DFT results

When Ag7Cu3 (No. 99) is calculated with PET-OMAD-S (machine-learned potential), the bulk modulus is 124 GPa.
When TiZn4Zr (No. 216) is calculated with DFT (r2SCAN), the DOS within ~0.4 eV of EF is 0.403 states/eV per atom, the spin polarisation near the Fermi level is 2.68 % and the max. atomic spin moment ms is 1.490 μB.
We ran DFT-PBEsol on a film with its surfaces parallel to the (010) planes of FePd5 (thickness ≈ 11 Å, Pt substituted for the outermost Pd) (remark: doubtful) and found that its DOS within ~0.2 eV of EF is 0.960 states/eV per atom.
When the (11-20) surface of SrCaCu2P2 (P-3m1) (6.0 Å film) is calculated with r2SCAN+rVV10, the ionization energy is 4.0 eV.
We ran DFT (r2SCAN) on a neutral hafnium-on-cobalt antisite (Hf_Co) in Co2Hf5Sb (No. 69) (32-atom supercell) and found that its average outward movement of the atoms coordinating the defect site is 0.165 angstrom and its maximum host-atom displacement is 0.349 angstrom.
We ran HSE06+D3(BJ) on a neutral vacancy on the chlorine sublattice (V_Cl) (site 1 of 2) in BrCl2Ru (No. 9) (32-atom supercell, referenced to the pure elements) (remark: doubtful: it includes the strain energy of another functional's geometry) and found that its defect formation enthalpy ΔHf is 2.3 eV.
When a neutral vacancy on the barium sublattice (V_Ba) in BaF5Y (No. 123) (28-atom supercell, referenced to the pure elements) is calculated with DFT-PBEsol, the defect formation enthalpy ΔHf is 13.4 eV.
When the (110) face of AgSr2Zn (No. 123) (8.2 Å thick film) is calculated with HSE12, the calculated bandgap energy is 0.0 eV.
We ran DFT (r2SCAN) on thallous chloroplatinate (No. 225) and found that its a-axis lattice constant is 9.845 angstrom. As measured, it has a = 9.779 Å (298 K, X-ray powder diffraction).
When rhenium incorporated on the manganese sublattice (Re_Mn) in Al5Mn2V (No. 139) (sublattice concentration 1/8) is calculated with PBEsol+DMFT, the maximum dynamically screened moment of a d shell in the paramagnetic state is 2.427 μB and the largest unscreened (instantaneous) d-shell local moment is 2.845 μB.
When the (100) surface of BeAg2SnTe4 (I-42m) (9.1 Å film) is calculated with DFT-PBEsol, the electron affinity is 4.4 eV.
We ran DFT (r2SCAN) on tantalum incorporated on the zirconium sublattice (Ta_Zr) in zircon-type ZrSiO4 (sublattice concentration 1/8) and found that its calculated largest gap near EF is 4.120 eV and its calculated energy of the lowest unoccupied state relative to the highest occupied state is 1.040 eV. Experimentally, undoped ZrSiO4 (body-centred tetragonal, I41/amd) has a band gap of 6.5 eV (approximate experimental value).
When arsenic incorporated on the oxygen sublattice (As_O) (next to 2 Ge and 1 Pd) in a sheet of GeO6Pd2 (sublattice concentration 1/30) is calculated with DFT (r2SCAN) (remark: doubtful), the electron affinity is 6.4 eV.
We ran WC on CsHgNaTe2 (No. 119) and found that its calculated Eg^dir is 0.511 eV.
We ran MS0 on the (110) surface of NbAuAl (I4mm) (8.4 Å film) (remark: doubtful: it includes the strain energy of another functional's geometry) and found that its surface energy σ is 1.7 J m⁻².
When As5Sc6Se (No. 12) is calculated with DFT (r2SCAN), the DOS within ~0.4 eV of EF is 0.207 states/eV per atom.
We ran DFT-PBEsol on the (101) face of Ir5Nb4Zn (No. 123) (8.5 Å thick film) and found that its DOS within ~0.2 eV of EF is 0.975 states/eV per atom.
We ran PBEsol+DMFT on the (101) surface of Fe3B2 (P4/mbm) (3.8 Å film) and found that its maximum dynamically screened moment of a d shell in the paramagnetic state is 1.913 μB, its largest unscreened (instantaneous) d-shell local moment is 2.409 μB and its quasiparticle mass enhancement factor m*/mb is 3.482.
When the (100) face of CeRh2Sn2 (No. 129) (4.4 Å thick film) is calculated with r2SCAN+SOC (remark: doubtful: it includes the strain energy of another functional's geometry), the surface energy σ is 1.0 J m⁻².
We ran SevenNet-0 (machine-learned potential) on a neutral vacancy on the sulfur sublattice (V_S) (site 3 of 4) in MoNbS8W2 (No. 25) (24-atom supercell, referenced to the pure elements) (remark: doubtful: it includes the strain energy of another functional's geometry) and found that its defect formation enthalpy ΔHf is 2.3 eV.
When arsenic incorporated on the tin sublattice (As_Sn) (site 1 of 3) in Ag3Ba2MgSn4 (No. 21) (sublattice concentration 1/12) is calculated with DFT-PBEsol, the ΔE_sub is 0.1 eV.
We ran hybrid DFT (HSE06) on the (010) surface of Cd2HgS2Te (Imm2) (12.9 Å film) and found that its calculated bandgap energy is 1.3 eV.
When Ge2Hf2V (No. 127) is calculated with hybrid DFT (HSE06), the calculated bandgap energy is 0.0 eV.
We ran GW (G0W0 from r2SCAN) on orthorhombic lanthanum disulphide and found that its calculated largest gap near EF is 1.279 eV and its calculated energy of the lowest unoccupied state relative to the highest occupied state is 1.279 eV.